## InGaSbAs (space group P3m1)
GGA-PBEsol results
enthalpy of formation: -0.1 eV/atom

## monoclinic strontium copper yttrium selenide (SrCuYSe3) (space group No. 11)
r²SCAN results
lowest zone-center optical phonon frequency (negative if imaginary): 52.67 cm^-1
direction-averaged lattice contribution to the thermal conductivity at 300 K: 1.810 W/(m·K)
direction-averaged lattice contribution to the thermal conductivity at 300 K with every element isotopically pure: 1.822 W/(m·K)

## tetragonal Cs2CuAgPo2 (space group No. 115)
r²SCAN results
mass per unit volume: 6.427 g/cc
average nearest-neighbor distance: 3.224 Å
average bond length from Ag to its 4 closest atoms: 2.943 Å
average bond length from Cu to its 4 closest atoms: 2.943 Å

## orthorhombic Li3Cl2At (space group No. 44)
rev-vdW-DF2 results
bulk modulus K: 20 GPa

## tetragonal silver cadmium zirconium oxide (Ag2CdZrO4) (space group No. 82)
GGA-PBEsol results
V/N: 16 Å3/atom

## orthorhombic gallium bismuth selenide (GaBiSe4) (space group No. 65)
PBEsol+D3(BJ) results
V/N: 26 Å3/atom

## cubic intermetallic VPd2Al (space group No. 225)
r2SCAN+rVV10 results
remark: not the ground state
calculated electronic band gap: 0.0 eV

## monoclinic Ta3Nb3As3Sb2P (space group No. 5)
GGA-PBEsol results
bulk modulus K: 170 GPa

## tetragonal cesium silver bromide (Cs2AgBr) (space group No. 123)
r²SCAN results
V/N: 42 Å3/atom

## HfSn4S6Se4 (space group P3m1), +1.5% biaxial strain in the (0001) plane
rVV10 results
lowest zone-center optical phonon frequency (negative if imaginary): 13.78 cm^-1

## cubic intermetallic LiZrPdGa (space group No. 216), on the lattice of LiZrPdAl
HSE results
calculated minimum direct band gap: 1.594 eV

## phi-AgIn2 (space group I4/mcm), -3% biaxial strain in the (110) plane
HSE results
V/N: 22 Å3/atom
observed: unstrained AgIn2 (I4/mcm): volume = 22.17 Å³/atom (diffraction)

## tetragonal strontium niobium oxide (Sr2NbO4) (space group No. 139), +2% uniaxial strain along [110]
HSEsol results
electronic DOS in a window of about ±0.2 eV centered on the Fermi energy: 0.268 states/eV per atom
total energy per atom referenced to zero strain: 2.145 meV per atom
uniaxial stress (+ tensile, − compressive): 2.437 GPa

## rhombohedral AlGeP (space group No. 160)
HSE results
calculated minimum direct band gap: 1.793 eV

## tetragonal intermetallic CaMgIn (space group No. 129), at 2 GPa
LDA results
remark: doubtful
electronic DOS in a window of about ±0.2 eV centered on the Fermi energy: 0.416 states/eV per atom

## trigonal ZnHgSeTe (space group No. 156), -3% biaxial strain in the (001) plane
r²SCAN results
lowest zone-center optical phonon frequency (negative if imaginary): 18.99 cm^-1

## cubic Ni4SnSiO8 (space group No. 216), at 8 GPa
PBEsol+DMFT results
largest long-lived d-shell local moment in the paramagnetic state: 1.868 Bohr magnetons
highest instantaneous on-site magnetic moment of the d electrons: 1.903 Bohr magnetons

## monoclinic SO2 (space group No. 4), at 1.5 GPa
rVV10 results
V/N: 16 Å3/atom
observed: SO2 (Aea2) at ambient pressure: volume = 18.45 Å³/atom (143 K, diffraction)

## monoclinic tin oxide (Sn2O3) (space group No. 14), on the lattice of Pb2O3
r²SCAN results
static dielectric constant: 20

## rhombohedral indium gallium aluminum nitride (InGaAl2N4) (space group No. 160), -1.2% biaxial strain in the (0001) plane
r²SCAN results
out-of-plane strain ε⊥ for the (0001) orientation: 0.521 %

## half-Heusler MgAuSn
HSE results
lowest zone-center optical phonon frequency (negative if imaginary): 130.1 cm^-1

## trigonal WHf2S5Te (space group No. 156)
vdW-DF3-opt2 results
electronic DOS in a window of about ±0.2 eV centered on the Fermi energy: 0.521 states/eV per atom

## orthorhombic intermetallic V2Al (space group No. 63)
GGA-PBEsol results
lowest zone-center optical phonon frequency (negative if imaginary): 159.7 cm^-1

## hexagonal silver nickel phosphide (AgNiP) (space group No. 187)
HSE results
electronic DOS in a window of about ±0.2 eV centered on the Fermi energy: 0.480 states/eV per atom
mean carrier speed at the Fermi energy: 5.766 10⁵ m/s